First-principles data

Cs2KInBrCl3 (Pm) by DFT (PBEsol) -> E_form -1.7 eV per atom
ScIn2N3 (P3m1), +1% biaxial strain in the (0001) plane by PET-MAD-S 1.6 (machine-learned potential) -> cell volume per atom 15 Å^3/atom
HgHfCl6 (R-3) by DFT (PBEsol) (remark: without LO-TO splitting) -> ω_max(Γ) 335 cm-1
BaSrMnTeO6 (F-43m) by HSE06 hybrid DFT (remark: not the ground state) -> E_form -2.2 eV per atom
Sr2AgAs (Fm-3m) by PET-MAD-S 1.6 (machine-learned potential) -> arithmetic mean of the Voigt and Reuss shear moduli 22.01 GPa, Hill-averaged Young's modulus 55.33 GPa, single-crystal elastic constant C11 84.29 GPa, single-crystal elastic constant C12 14.80 GPa, single-crystal elastic constant C44 16.07 GPa, ν_H 0.257
SeO2 (P41212) by SevenNet-l3i5+D3(BJ) (machine-learned potential) -> cell volume per atom 15 Å^3/atom [experiment: SeO2 (P42/mbc): volume = 14.65 Å³/atom (173 K, diffraction)]
Na2Ag2Al (Immm) by r2SCAN meta-GGA -> average DOS within approximately ±0.2 eV of the Fermi level 0.398 states/eV per atom
GaAl2As2Sb (I-4m2), +2.25% uniaxial strain along [100] by GW (G0W0 from PBEsol) -> calculated band gap E_g 1.5 eV
A15 W, -0.5% uniaxial strain along [110] by MACE-MPA-0 (machine-learned potential) -> cell volume per atom 16 Å^3/atom [experiment: unstrained W (Pm-3n): volume = 16.42 Å³/atom (diffraction)]
HfSi (Cmcm) by r2SCAN+SOC -> cell volume per atom 17 Å^3/atom [experiment: HfSi (Pnma): volume = 16.97 Å³/atom (diffraction)]
SnHf2S2Se4 (C2) by HSE06+D3(BJ) -> calculated band gap E_g 0.5 eV
TiWMoIr (F-43m) by rMS-RPBEl -> E_form -0.3 eV per atom